Computed values

We ran HSE06 on Mo2Be2C3 (P63/mmc) and found that its calculated band gap is 0.00 eV.

We ran DD-RSH-CAM with spin-orbit coupling on CdGeTe2 (P3m1) and found that its calculated band gap is 1.34 eV.

We ran HSE06 on wurtzite MnO (P63mc) and found that its calculated band gap is 1.96 eV. As measured, MnO (Fm-3m) has a band gap of 3.7 eV.

We ran r²SCAN on Cu2GeTe2S (#44) and found that its calculated band gap is 0.00 eV.

We ran HSE06+D3 on (As2)(S6)2(As4O6)2 (#166) and found that its calculated band gap is 2.87 eV.

When Rb3ReO5 (#113) is calculated with r2SCAN0, the calculated band gap is 5.05 eV.

When Lu2IBr5 (#95) is calculated with r²SCAN, the calculated band gap is 3.72 eV.

We ran HSE06 on TlBaPbBiAsF5 (#31) and found that its calculated band gap is 0.69 eV.

When Cs2Nd2(SeO3)(TeO3)I4 (#6) is calculated with HSE06 (remark: 4f levels left out), the calculated band gap is 4.14 eV.

When ZnGa2HfN4 (Pmn21) is calculated with r²SCAN, the calculated band gap is 2.62 eV.

We ran HSE06 on SnS2 (#227) and found that its calculated band gap is 2.07 eV. In the lab, SnS2 (P-3m1) shows a band gap of 2.21 eV (single crystal, grown by chemical vapor transport).

We ran HSE06 on CdZn2TeBr4 (I-4m2) and found that its calculated band gap is 2.71 eV.

When HfNbAs (#62) is calculated with r²SCAN, the calculated band gap is 0.00 eV.

When ZnSiAs2 (#112) is calculated with DD-RSH-CAM with spin-orbit coupling, the calculated band gap is 0.85 eV. In experiments on ZnSiAs2 (chalcopyrite, I-42d), the band gap is 1.7 eV (298 K).

When LiAlSi2C3 (Cmc21) is calculated with r²SCAN, the calculated band gap is 2.73 eV.

When KGa5SnP6 (#156) is calculated with HSE06, the calculated band gap is 0.89 eV.

We ran HSE06 on Li2Nb4O11 (R-3c) and found that its calculated band gap is 4.16 eV.

When CaDy3Ni6P6O2 (P4mm) is calculated with r²SCAN (remark: 4f levels left out), the calculated band gap is 0.00 eV.

We ran HSE06 on Al7O3(PO4)5 (#1) and found that its calculated band gap is 6.62 eV.

When CsGe2Br5 (P1) is calculated with DD-RSH-CAM with spin-orbit coupling, the calculated band gap is 2.79 eV.

When CsBaHfNbO6 (#216) is calculated with r²SCAN, the calculated band gap is 2.86 eV.

We ran HSE06 on CdZnSb2 (#14) and found that its calculated band gap is 0.50 eV.

When Cs2MgHg2Te4 (#23) is calculated with r2SCAN+rVV10, the calculated band gap is 1.60 eV.

When Cs2HgGe4Te8 (#121) is calculated with r2SCAN+rVV10, the calculated band gap is 1.28 eV.

We ran HSE06 on pyrite-type PbO2 (#205) and found that its calculated band gap is 0.00 eV. In the lab, PbO2 (β, P42/mnm) shows an optical gap of 1.7 eV.

We ran HSE06 on Gd2Mn2O7 (Fd-3m) and found that its calculated band gap is 2.48 eV.

We ran r2SCANh on SrBe(CN2)2 (I4/mcm) and found that its calculated band gap is 3.75 eV.

When half-Heusler LiMgSb is calculated with HSE06, the calculated band gap is 1.66 eV.

When KAcTe2 (#166) (start: r²SCAN) is calculated with GW (G₀W₀@r2SCAN), the calculated band gap is 3.23 eV.

When Ge15Si3Se28S8 (#16) is calculated with HSEsol, the calculated band gap is 1.92 eV.

We ran HSE06 on Ga3AlO6 (#33) and found that its calculated band gap is 4.74 eV. Measurements on Al0.5Ga1.5O3 (alloy, monoclinic beta, C2/m) find a band gap of 5.15 eV (film, XPS energy loss onset).

When Zr3Os2AuSb3 (#44) is calculated with PBEsol, the calculated band gap is 0.93 eV.